Computed values

r²SCAN predicts that Ni2Ge [P63/mmc] (at 3 GPa) has a V/N of 11.3 A^3/atom.
MACE-MPA-0 (machine-learned potential) gives Ni3In2Bi2 [C2/m] (+2.4% biaxial strain in the (010) plane) a V/N of 20.3 A^3/atom.
PBEsol gives CP2 [Pa-3] a V/N of 11.5 A^3/atom.
EAM (force field) gives TiW4 [Fmmm] (+1.6% (001) biaxial strain) a V/N of 16.5 A^3/atom.
LDA predicts that h-BN [P6_3/mmc] (at p = 3 GPa) has a V/N of 8.1 A^3/atom. In the lab, BN (P63/mmc) at ambient pressure shows a volume of 9.04 Å³/atom (diffraction).
LDA predicts that YCd4PO4 [P4/mmm] (+2.4% (001) biaxial strain) has a V/N of 16.3 A^3/atom.
PBE gives Zr2TiSiO8 [I-4m2] (-1% biaxial strain in the (001) plane) a V/N of 11.7 A^3/atom.
PBE+D3(BJ) gives SnSSe [C2/m] (+1% uniaxial strain parallel to [010]) a V/N of 24.3 A^3/atom.
PBE predicts that FeNiN [P4/mmm] has a V/N of 9.8 A^3/atom.
PET-OMat-S (machine-learned potential) gives Ge5C3 [P3m1] a V/N of 15.3 A^3/atom.
PBE predicts that Hf5NbC3N3 [P3m1] (+1% (0001) biaxial strain) has a V/N of 12.1 A^3/atom.
SCAN predicts that ordered Cd0.5Zn0.5Te [P-4m2] has a V/N of 31.4 A^3/atom.
r²SCAN gives IrNiSi2 [P4mm] a V/N of 12.7 A^3/atom.
PET-OMat-S (machine-learned potential) predicts that delafossite CuAlO2 [R-3m] (+0.8% (0001) biaxial strain) has a V/N of 10.3 A^3/atom. Measurements on unstrained CuAlO2 (R-3m) find a volume of 10.04 Å³/atom (diffraction).
EAM (force field) predicts that W5Mo2 [C2/m] has a V/N of 15.9 A^3/atom.
PBEsol predicts that hexagonal Pd2Ge [P-62m] (-1.5% (0001) biaxial strain) has a V/N of 14.7 A^3/atom.
PBE gives Cr5B3 [I4/mcm] a V/N of 9.2 A^3/atom. Experimentally, it has a volume of 9.18 Å³/atom (diffraction).
PET-OMAD-S+D3(BJ) (machine-learned potential) predicts that ordered Sc0.5Ga0.5N [R-3m] has a V/N of 10.1 A^3/atom.
PBEsol predicts that Mn5S8 [C2/m] has a V/N of 14.5 A^3/atom.
SevenNet-l3i5 (machine-learned potential) predicts that YLuAl2O6 [I-42m] has a V/N of 10.1 A^3/atom.
PET-OMAD-S (machine-learned potential) predicts that ordered W0.75Mo0.25O3 [R-3] has a V/N of 13.7 A^3/atom.
r²SCAN gives ZrRu3C [Pm-3m] a V/N of 13.5 A^3/atom.
PBEsol gives In2GaAlSe6 [P-6m2] (at 1.5 GPa) a V/N of 23.8 A^3/atom.
PET-OMAD-S (machine-learned potential) gives ordered Ta0.5Nb0.5C [P3m1] a V/N of 11.0 A^3/atom.